Computed values

PbAl2TiO6 (space group I-42m) (at 10 gigapascals) was studied in AM05, where its orientationally averaged effective hole mass (harmonic average) equals 0.761 m₀.
ZnMn2Se4 (space group Fd-3m) was studied in DFT-PBEsol, where its unit-cell edge length a equals 10.45 angstrom, its volumetric mass density equals 5.715 g/cm³, its average distance from each atom to its closest neighbor equals 2.455 angstrom, its shortest bond length from Mn to its first coordination sphere equals 2.520 angstrom and its first-shell Mn bond distance (max.) equals 2.520 angstrom. Measurements on ZnMn2Se4 (Fd-3m) find a = 10.9 Å (spinel).
Within BLYP, TiMoAl2 (space group P4/mmm) is found to have a cell volume per atom of 16.3 Å³/atom.
Within WC, Ta5W5N12 (space group P321) is found to have a calculated Eg of 0.00 eV.
Within PBE0@PBE, Ge3Si3N8 (space group Imm2) ((001) in-plane biaxial strain of +1%) is found to have a calculated Eg of 4.09 eV.
Li3PS4 (space group I-42m) was studied in PET-MAD-S 1.6+D3(BJ) (machine-learned potential), where its ΔHf equals -1.16 eV per atom.
Within SevenNet-l3i5 (machine-learned potential), Hf3Ti2N5 (space group Immm) is found to have a ΔHf of -1.77 eV per atom.
wurtzite CdS (space group P63mc) was studied in DFT (LDA), where its calculated smallest valence-to-conduction band gap at the same k-point equals 0.906 eV. Experiment gives it a band gap of 2.42 eV (wurtzite, at Γ).
Ag3Cu3Sn2 (space group Pmm2) ((001) in-plane biaxial strain of -1%) was studied in DFT-PBEsol, where its mean density of states in a window of roughly ±0.2 eV centred on EF equals 0.276 states/eV per atom and its half-trace of the in-plane stress tensor (compression negative) equals -1.214 GPa.
Within DFT-PBE, Mg2AsCl (space group R3m) (remark: doubtful) is found to have an elastic constant C44 of 9.11 GPa, an isotropic Poisson ratio (VRH) of 0.380, a longitudinal wave speed cL in a polycrystal of 3.846 km s⁻¹, a speed of sound (shear waves, polycrystal) of 1.692 km s⁻¹ and a Debye temperature from elastic constants of 188.8 K.
PbAl2ZrO6 (space group I-42m) (at 10 gigapascals) was studied in DFT (r2SCAN), where its cell volume per atom equals 9.9 Å³/atom.
Within DFT (LDA), Ru7Ni (space group P4/mmm) is found to have a cell volume per atom of 13.1 Å³/atom.
Within DFT-PBE, SnCd2Te3 (space group I4/mmm) is found to have a volumetric mass density of 6.769 g/cm³, an average distance from each atom to its closest neighbor of 3.063 angstrom, a unit-cell edge length a of 4.384 angstrom, a c of 18.54 angstrom and an average distance from the Cd site to its 6 nearest neighbors of 3.091 angstrom.
MgScSe2I (space group P2/m) (fixed MgAlSe2I cell) was studied in B3LYP, where its calculated smallest valence-to-conduction band gap at the same k-point equals 2.391 eV.
Within DFT-PBE, Cu2O (space group Pn-3m) (remark: doubtful) is found to have a modulus of rigidity (Hill average) of 7.37 GPa, a polycrystalline Young's modulus (Hill) of 21.63 GPa, an elastic constant C11 of 119.4 GPa, an elastic constant C12 of 101.2 GPa, an elastic constant C44 of 6.42 GPa and an isotropic Poisson ratio (VRH) of 0.466. In experiments on it, the shear modulus is 10.35 GPa (Cu2O type, Hill average from single-crystal elastic constants, ultrasonic pulse), the Young's modulus is 30.1 GPa, the C11 is 121 GPa, the C12 is 105 GPa, the C44 is 12.1 GPa (pulse-echo) and the Poisson's ratio is 0.455 (Cu2O type, Hill average from single-crystal elastic constants, ultrasonic pulse).
Ru2PtAg (space group P3m1) was studied in AM05, where its mean density of states in a window of roughly ±0.4 eV centred on EF equals 0.708 states/eV per atom.
PtAuGe2 (space group Pnnm) was studied in SevenNet-l3i5 (machine-learned potential), where its modulus of rigidity (Hill average) equals 16.40 GPa and its polycrystalline Young's modulus (Hill) equals 46.90 GPa.
Cd2AsCl (space group R3m) was studied in PBE+D3(BJ), where its unit-cell edge length a equals 4.454 angstrom, its c equals 20.40 angstrom, its volumetric mass density equals 4.764 g/cm³ and its average distance from each atom to its closest neighbor equals 2.615 angstrom.
ScNbSn4 (space group F222) was studied in DFT-PBE, where its mean density of states in a window of roughly ±0.2 eV centred on EF equals 0.435 states/eV per atom.
Within r²SCAN+D4, Al2SeS (space group P-6m2) ((0001) in-plane biaxial strain of -0.8%) is found to have an elastic strain energy of 1.216 meV/atom and a half-trace of the in-plane stress tensor (compression negative) of -1.113 GPa.
RbTlSnF6 (space group P3m1) was studied in AM05, where its cell volume per atom equals 17.9 Å³/atom.
ScAlN2 (space group P4/mmm) was studied in DFT-PBEsol, where its elastic constant C33 equals 404.8 GPa and its elastic constant C44 equals 202.3 GPa.
CdHgTe2 (space group P4/mmm) was studied in DFT-PBEsol, where its cell volume per atom equals 27.1 Å³/atom.
MnFeSb2O6 (space group Cm) was studied in PBEsol+U, where its calculated Eg equals 0.00 eV.
In2GaAlO6 (space group P-6m2) was studied in SevenNet-l3i5 (machine-learned potential), where its lowest ω_opt(Γ) (< 0 if imaginary) equals 85.58 1/cm.
cubic Ag2O (applied [001]–[110] shear of +1.2%) was studied in MACE-MPA-0+D3(BJ) (machine-learned potential), where its lowest ω_opt(Γ) (< 0 if imaginary) equals 27.06 1/cm.
Within DFT (LDA), SnGeSb8S14 (space group P2/m) is found to have a cell volume per atom of 22.4 Å³/atom.
Within revTPSS, IrPtAl2 (space group P4/mmm) ((001) in-plane biaxial strain of +2%) is found to have a mean density of states in a window of roughly ±0.2 eV centred on EF of 0.270 states/eV per atom and an average Fermi velocity of 7.602 10⁵ m/s.
FeNiB (space group Ima2) was studied in DFT-PBE, where its total magnetic moment per atom equals 0.72 Bohr magnetons per atom.
Within DFT (r2SCAN), rubidium-intercalated graphite (RbC8) is found to have a unit-cell edge length a of 4.956 angstrom, a unit-cell parameter b of 8.584 angstrom, a volumetric mass density of 2.513 g/cm³, an average distance from each atom to its closest neighbor of 1.621 angstrom, a shortest bond length from Rb to its first coordination sphere of 3.162 angstrom and a first-shell Rb bond distance (max.) of 3.186 angstrom. In the lab, it shows a = 4.926, b = 8.532, c = 22.471 Å (X-ray diffraction, on the paper's own axes).
Ga2AlN2Sb (space group I-4m2) was studied in PBE+D3 (remark: doubtful: it includes the strain energy of another functional's geometry), where its ΔHf equals -0.44 eV per atom.
Within DFT-PBEsol, HgNb2 (space group P63/mmc) (fixed MgNb2 cell) is found to have an average distance from each atom to its closest neighbor of 2.740 angstrom and an average distance from the Hg site to its 11 nearest neighbors of 2.914 angstrom.